| formula | symmetry | system | theory | result | measured |
|---|---|---|---|---|---|
| SnSeO | P3m1 | - | r2SCAN+D3(BJ) | formation energy -0.87 eV per atom | - |
| ZnGaF₅ | Immm | uniaxially strained by +3% along [100], zero transverse strain | HSE06+BSE | binding energy of the lowest direct exciton 1.246 eV; refractive index at 589 nm with excitons 1.535 | - |
| AgAlGeS4 | I-4 | +2% uniaxial strain along [001], other dimensions held | hybrid DFT (HSE06) | calculated smallest direct gap 3.407 eV; hole mass (harmonic mean over directions) 1.334 m_e; median energy of the optical transitions 6.890 eV | - |
| C15H10O2 | P-1 | - | HSE06+D3 | longest distance from C to its first shell of neighbours 1.482 Å | - |
| AgHg₂InSe₄ | P1 | - | PET-MAD-S 1.6 (machine-learned potential) | shear modulus (Hill average) 11.37 GPa; Young's modulus (Hill average) 31.45 GPa; highest zone-centre vibration of the computed cell 208.4 cm⁻¹; energy relative to the I-42m order 5.247 meV/atom; Poisson's ratio (Hill average) 0.382; longitudinal speed of sound in a polycrystal 2.972 km/s | - |
| MnB | Cmcm | -0.8% biaxial strain in the (010) plane | hybrid DFT (HSE06) | net magnetic moment 1.23 μB per atom | unstrained MnB (Cmcm): saturation moment per atom = 0.77 μB (10 K, vibrating-sample magnetometry) |
| SmFe₂C₂ | I4/mmm | - | PET-OMat-S (machine-learned potential) | formation energy -0.27 eV per atom | - |
| SiAs | R3m | using the SiP cell parameters | rVV10 | calculated smallest direct gap 2.296 eV | unstrained SiAs (C2/m): band gap = 1.45 eV (powder, diffuse reflectance) |